crystal  system  functional  computed largest gap near E_F [eV]  computed occupied-unoccupied gap [eV]  experimental value
β-B3Si  Cr-on-B substitution (site 2 of 4), substitution level 1/24  r2SCAN+rVV10  0.498  0.498  undoped B3Si (Imma): band gap 2.0 eV (diffuse reflectance)